Computed values

With PET-MAD-S 1.6 (machine-learned potential), we obtain for SrZnOS [P6_3mc, #186] a Hill-averaged shear modulus G_H of 32.89 GPa, a Young's modulus (Voigt–Reuss–Hill average) of 85.04 GPa, a second-order elastic constant C11 of 116.3 GPa, a second-order elastic constant C12 of 50.34 GPa, a second-order elastic constant C13 of 48.00 GPa and a second-order elastic constant C33 of 94.37 GPa.
With GAM, we obtain for InO [I4/mmm, #139] a volume per atom of 19 Å³ per atom.
Calculations on BiTeF [P6_3mc, #186] (-2% (0001) biaxial strain) with PBE0-1/3+SOC yield a volume per atom of 29 Å³ per atom.
With WC, we obtain for Ag4Al [Immm] (at 15 GPa) an average DOS within approximately ±0.2 eV of the Fermi level of 0.228 states/eV per atom.
With PBEsol, we obtain for SrMg2H6 [P4/mmm, #123] a lowest q = 0 optical phonon frequency ν_opt (minus sign if imaginary) of 164.4 1/cm.
Calculations on MgHg2Cl6 [C2/m, #12] with RS-DDH yield a theoretical band-gap energy of 4.6 eV.
With PBEsol, we obtain for ScNbSe4 [C2/m, #12] (remark: without LO-TO splitting) a highest optical phonon frequency at Γ of 306 1/cm.
With r2SCAN, we obtain for IrCuIn2 [Pmmm, #47] an enthalpy of formation of 0.0 eV atom⁻¹.
With PBEsol, we obtain for Ta2WMoAs4 [Amm2] an enthalpy of formation of -0.4 eV atom⁻¹.
With SevenNet-l3i5 (machine-learned potential), we obtain for Hf2CuSn [P4/mmm] (remark: without LO-TO splitting) a highest optical phonon frequency at Γ of 170 1/cm.
With PBEsol, we obtain for LT-ZrMo2O8 (uniaxially strained by -1% along [010]) a volume per atom of 18 Å³ per atom. When unstrained ZrMo2O8 (Pmn21) is measured, the volume is 17.87 Å³/atom (diffraction).
Calculations on Y4Sc [I4/m, #87] with r2SCAN yield a phonon-limited in-plane resistivity ρ_ab at 300 K of 101.5 μΩ·cm, a ρ_ph(300 K) along c of 73.00 μΩ·cm, an electron-phonon coupling constant λ of 0.784 and an electron mean free path (EMFP) at 300 K of 1.607 nm.
With r2SCAN, we obtain for MgZnSeS [I4_1md, #109] a lowest q = 0 optical phonon frequency ν_opt (minus sign if imaginary) of -69.12 1/cm.
Calculations on GaAl3As3Sb [Cm] with PBEsol+D3 (remark: doubtful: it includes the strain energy of another functional's geometry) yield an enthalpy of formation of -0.3 eV atom⁻¹.
With PBEsol, we obtain for Cd2Mg3ZnS6 [Cm] a m_e* of 0.19 m0.
With HSE06, we obtain for RuAuZn2 [Fm-3m] a volume per atom of 14 Å³ per atom.